Simulation summary

- SnGe12Si3 (Pm): GGA-PBEsol lattice constant a 6.979 angstrom, lattice parameter b 4.023 angstrom, length of lattice vector c 13.32 angstrom
- Nb₄Ir₃Rh intermetallic (No. 47), V_Ir⁰ defect (next to 4 Ir and 8 Nb), 32-atom supercell, referenced to the pure elements: PET-OMAD-S (machine-learned potential) ΔEf 3.1 eV
- Sn₃Ge₆Si₁₄P (No. 1), dopant pair: middle: vdW-DF-cx calculated energy of the lowest unoccupied state relative to the highest occupied state 0.000 eV
- pyrochlore In₂Si₂O₇, As_O defect (4-fold site), 1 out of 28: GGA-PBEsol calculated largest eigenvalue gap in the neighborhood of the Fermi level 0.637 eV
- cadmium magnesium oxide (Cd₂MgO₃) (No. 36): HSE12 calculated E_gap 2.7 eV
- GdFeO3-type BiMnO₃, (001) surface, d_slab = 10.8 Å: BEEF-vdW (remark: doubtful: it includes the strain energy of another functional's geometry) γ_surf 0.7 J m⁻²
- Ta2RuCo5 (Cmmm), Zr substituting for Ta, 1 in 8: GGA-PBEsol ΔE_sub 0.3 eV
- YInV2O8 (I-4m2): r²SCAN electron effective mass m* 2.00 mₑ
- hafnium niobium boride (HfNb₂B₄) (No. 71), Oᵢ⁰ defect, 35-site supercell: HISS average DOS within approximately ±0.4 eV of the Fermi level 0.146 states/eV per atom
- CuAsO₄ (No. 109), (110) surface, d_slab = 9.0 Å: SevenNet-l3i5+D3(BJ) (machine-learned potential) γ_surf 0.7 J m⁻²
- CrTiTaC3 (Cm), Mn substituting for Cr (site 2 of 2), 1 in 4: PBEsol+DMFT largest equal-time local magnetic moment of any d shell 2.516 μB
- YSc2Cu (Cmcm), (110) surface, 4.2 Å film: GGA-PBEsol work function φ 3.1 eV
- lithium barium ruthenium oxide (LiBa₃Ru₂O₉) (No. 164), V_Ba⁰ defect (site 2 of 2), 30-site supercell: GGA-PBEsol average DOS within approximately ±0.4 eV of the Fermi level 0.607 states/eV per atom
- Ga₈Te₅Se₃ (No. 6): PET-OMAD-S+D3(BJ) (machine-learned potential) cell volume per atom 26 Å³/atom
- NiAu₃ intermetallic (No. 123), (110) surface, d_slab = 8.2 Å: HSE03 (remark: doubtful: it includes the strain energy of another functional's geometry) γ_surf 1.2 J m⁻²
- KYGeS₄ (No. 4), P_S defect (site 3 of 4), 1 out of 16: r2SCAN+rVV10 calculated largest eigenvalue gap in the neighborhood of the Fermi level 1.286 eV, calculated energy of the lowest unoccupied state relative to the highest occupied state 0.628 eV; vs measured: undoped KYGeS4 (P21): band gap 3.15 eV